DFT results

formula	space group	method	calculated smallest direct gap [eV]	measured
CuBS<sub>2</sub>	P-42m	HSE06 hybrid DFT	2.77	CuBS2 (I-42d): band gap 3.61 eV (powder, UV-Vis diffuse reflectance)